{"compound": "Co₂RuPd₂Si₅", "space_group": "#99", "method": "PET-OMat-S (machine-learned potential)", "remark": "without LO-TO splitting", "highest Γ-point phonon frequency [cm^-1]": 402}
{"compound": "LaLuAl₂O₆", "space_group": "#123", "method": "SevenNet-l3i5 (machine-learned potential)", "remark": "without LO-TO splitting", "highest Γ-point phonon frequency [cm^-1]": 767}
{"compound": "Rb2PtF6", "space_group": "P-3m1", "system": "+1.5% shear strain between [11-20] and [1-100]", "method": "GGA-PBE", "remark": "without LO-TO splitting", "highest Γ-point phonon frequency [cm^-1]": 550}
{"compound": "AuAlSe2", "space_group": "P63/mmc", "method": "GGA-PBE", "remark": "without LO-TO splitting", "highest Γ-point phonon frequency [cm^-1]": 372}
{"compound": "FePd", "space_group": "#187", "method": "MACE-MPA-0 (machine-learned potential)", "remark": "without LO-TO splitting", "highest Γ-point phonon frequency [cm^-1]": 227}
{"compound": "ThOs₂Si₂", "space_group": "#139", "system": "-1.5% uniaxial strain along [001]", "method": "SevenNet-0 (machine-learned potential)", "remark": "without LO-TO splitting", "highest Γ-point phonon frequency [cm^-1]": 352}
{"compound": "LiCH₃O₃", "space_group": "#33", "system": "-1.5% biaxial strain in the (001) plane", "method": "PBE+D3(BJ)", "remark": "without LO-TO splitting", "highest Γ-point phonon frequency [cm^-1]": 3396}
{"compound": "wurtzite ZnO", "space_group": "#186", "system": "+1% uniaxial strain along [11-20]", "method": "DFT-LDA", "remark": "without LO-TO splitting", "highest Γ-point phonon frequency [cm^-1]": 546, "measured": "ZnO (P63mc): highest zone-centre phonon 552 cm⁻¹ (the silent B1 mode, at 10 K, by inelastic neutron scattering, on a single crystal)"}
{"compound": "Ga₃Al₃As₅Sb", "space_group": "#156", "system": "-1% biaxial strain in the (0001) plane", "method": "PET-OMat-S (machine-learned potential)", "remark": "without LO-TO splitting", "highest Γ-point phonon frequency [cm^-1]": 366}
{"compound": "B2 NiAl", "space_group": "Pm-3m", "system": "at 1.5 GPa", "method": "MACE-MPA-0 (machine-learned potential)", "remark": "without LO-TO splitting", "highest Γ-point phonon frequency [cm^-1]": 281}
{"compound": "AsGaSc₂N₄", "space_group": "#6", "method": "MACE-MPA-0 (machine-learned potential)", "remark": "without LO-TO splitting", "highest Γ-point phonon frequency [cm^-1]": 658}
{"compound": "βII-Li₃VO₄", "method": "GGA-PBEsol", "remark": "without LO-TO splitting", "highest Γ-point phonon frequency [cm^-1]": 844, "measured": "highest zone-centre phonon 884 cm⁻¹ (powder, infrared absorption)"}